DFT results

TaIrGe [F-43m] / HSE12s / computed Eg^dir 2.491 eV
Ti2TaAl3 [Cmmm], (010) surface, 5.9 Å film / HSE06 / vacuum work function 4.21 eV
TiVO4 [Pmma], (001) surface, 9.4 Å film / BEEF-vdW / DOS near EF (about ±0.2 eV) 0.402 states/eV per atom / electron spin polarization in an energy window around EF 98.70 % / largest single-site spin moment (m_max) 1.043 μB
Rh₂Pd₁₃ (010) [P-1], 11.6 Å thick / HSE06 / computed VBM–CBM gap 0.00 eV
KBH4 [P42/nmc], (001) surface, 16.3 Å film / HISS / conduction band minimum below the vacuum level 0.59 eV
Sc2InN [P63/mmc], (10-10) surface, 5.6 Å film / PBEsol / γ_surf 1.65 J m⁻²
HfTi₂MoN₄ [P2/m] / PBEsol / DOS near EF (about ±0.4 eV) 0.451 states/eV per atom
Ti₃In [Pm-3n] / HSE06 / DOS near EF (about ±0.4 eV) 0.991 states/eV per atom
TaNbNi (100) [Fddd], 6.3 Å thick / HSE06 / DOS near EF (about ±0.2 eV) 0.832 states/eV per atom
CoPt5 [P-62m], (10-10) surface, 12.3 Å film / PBEsol / DOS near EF (about ±0.2 eV) 1.573 states/eV per atom / electron spin polarization in an energy window around EF -23.91 % / largest single-site spin moment (m_max) 2.119 μB
AgCu₂ (110) [I4/mmm], 3.8 Å thick / vdW-DF-C09 / DOS near EF (about ±0.2 eV) 0.360 states/eV per atom
MgTi₂Mo (110) [P4/mmm], 6.8 Å thick / r²SCAN / vacuum work function 4.23 eV
CaBi₂O₄ (110) [C2/m], 13.3 Å thick / PBEsol / conduction band minimum below the vacuum level 3.61 eV
InAlSe2 [I4/mcm], (100) surface, 12.2 Å film / HSE06 (remark: doubtful) / DOS near EF (about ±0.2 eV) 0.102 states/eV per atom
TiTa [Cmmm], (100) surface, 9.3 Å film / SevenNet-0 (machine-learned potential) / γ_surf 2.01 J m⁻²
WV2O6 [P42/mnm] / PBEsol / DOS near EF (about ±0.4 eV) 0.568 states/eV per atom / electron spin polarization in an energy window around EF 44.09 % / largest single-site spin moment (m_max) 1.254 μB [measured: ordered moment 0.9 μB (for V, neutron powder diffraction)]
SrPd₂Al [P6₃/mmc] / LAK / DOS near EF (about ±0.4 eV) 0.420 states/eV per atom
MnFePtAl₃ [I4/mmm] / PBEsol+DMFT / largest local d moment surviving at long times in the paramagnet 1.570 μB / maximum instantaneous local moment of a d shell 2.313 μB / m*/m_band 2.489
Au₂Pd₃Sn₂ (001) [C2/m], 13.1 Å thick / HSE06 / DOS near EF (about ±0.2 eV) 0.296 states/eV per atom
MnNi₃ [I4/mmm], neutral Ni-on-Mn antisite, Mn-rich environment, 32 atoms per supercell / r²SCAN (remark: not the ground state) / E_f 0.66 eV
Li₃Ag₂Cu [Amm2] / r²SCAN / enthalpy of formation -0.06 eV atom⁻¹
TaMoFe₄ [F-43m], Mo-site Re, substituted fraction x = 1/4 / SevenNet-0 (machine-learned potential) / substitution energy E_sub 0.12 eV
Hg₃S₂Se [P3m1] / PBEsol / volume per atom 26.5 A^3/atom
YIrZn₄ [F-43m], neutral Zn-on-Ir antisite, vs. pure elements, 24 atoms/cell / MACE-MPA-0 (machine-learned potential) / E_f 1.93 eV